Computed values

GGA-PBE gives AlB2-type yttrium diboride (-1% biaxial strain in the (0001) plane) an atomic volume of 11.9 Å^3/atom. As measured, unstrained YB2 (P6/mmm) has a volume of 12.12 Å³/atom (diffraction).
r²SCAN predicts that hexagonal Mg2Ni in P6_222 (at 20 GPa) has an atomic volume of 13.8 Å^3/atom. As measured, Mg2Ni (P6222) at ambient pressure has a volume of 17.25 Å³/atom (diffraction).